Simulation summary

At the WC level, AlO₃Sb (R3m, No. 160) shows a theoretical E_g^dir of 3.151 eV.

According to M06-SX, F₈TlV (Amm2, No. 38) has a theoretical E_g^dir of 4.732 eV.

At the B3PW91 level, BiI₆InNa₂ (R3, No. 146) (ε_biax = +0.5% in the (0001) plane) shows a theoretical E_g^dir of 2.693 eV.

According to HSE03, Ca3SiO (Imma) (-1.5% biaxial strain in the (010) plane) has a theoretical E_g^dir of 0.324 eV. In the lab, unstrained Ca3SiO (Imma) shows a band gap of 0.87 eV (powder, diffuse reflectance).

According to hybrid DFT (HSE06), Ag₂S₃Ti (Cmc2₁, No. 36) has a theoretical E_g^dir of 1.671 eV.

According to rVV10, C₆H₆In₂F₂O₄ (P-1, No. 2) has a theoretical E_g^dir of 3.229 eV.

According to hybrid DFT (HSE06), Mg₃MoO₆ (C2/m, No. 12) has a theoretical E_g^dir of 3.190 eV and a hole effective mass (harmonic mean over directions) of 2.410 m_e.

According to HSE06+D3, CH₆N₄O₄ (P2₁/c, No. 14) (external pressure of 4 GPa) has a theoretical E_g^dir of 3.507 eV.

At the LC-ωPBE level, CsN₂Sb (Fd-3m, No. 227) shows a theoretical E_g^dir of 7.095 eV.

At the hybrid DFT (HSE06) level, Ca₂O₆PdZr (Fm-3m, No. 225) (in the Ba₂ZrPdO₆ lattice) shows a theoretical E_g^dir of 2.929 eV.

According to HSE06+D3, BrCN (Imm2, No. 44) has a theoretical E_g^dir of 6.604 eV and a hole effective mass (harmonic mean over directions) of 1.572 m_e.

According to WC, MgPbSeTe (Pmn2₁, No. 31) has a theoretical E_g^dir of 1.491 eV.

At the DD-r²SCANH level, C₈H₂Cl₄O₄ (C2/m, No. 12) (external pressure of 1.5 GPa) shows a theoretical E_g^dir of 5.967 eV.

According to hybrid DFT (HSE06), Cu₂NaTe₄V (P-42m, No. 111) has a theoretical E_g^dir of 1.473 eV and a hole effective mass (harmonic mean over directions) of 0.466 m_e.

At the EV93 level, La₄O₇Pd (C2/m, No. 12) (-3% [100] uniaxial strain) shows a theoretical E_g^dir of 0.859 eV.

According to hybrid DFT (HSE06), AuCs₄O₂RbS (P4/mmm, No. 123) has a theoretical E_g^dir of 2.413 eV.

At the HSEsol level, ordered Sn₀.₅Si₂.₅N₄ (F-43m, No. 216) shows a theoretical E_g^dir of 4.666 eV.

At the hybrid DFT (HSE06) level, ordered PbCd₀.₅Zn₀.₅Se₂ (Pm, No. 6) shows a theoretical E_g^dir of 2.391 eV.

At the sX-LDA level, ordered In₀.₇₅Ga₀.₂₅P₀.₇₅As₀.₂₅ (Amm2, No. 38) shows a theoretical E_g^dir of 0.522 eV.

According to r²SCANh, LiIrSe2 (P-3m1) (at 4 GPa) has a theoretical E_g^dir of 1.673 eV.

At the DFT-PBEsol level, Bi₂CaO₆Ti (R3, No. 146) shows a theoretical E_g^dir of 2.983 eV.

At the hybrid DFT (HSE06) level, ordered CdSn₂Se₂.₅Te₀.₅ (P3m1, No. 156) (remark: doubtful) shows a theoretical E_g^dir of 0.307 eV.

According to hybrid DFT (HSE06), LiLuO₂ (I4₁/amd, No. 141) (ε_biax = +0.75% in the (110) plane) has a theoretical E_g^dir of 5.675 eV.

According to GLLB-SC, Br₄Cl₂CsLiTe (C2, No. 5) has a theoretical E_g^dir of 4.345 eV.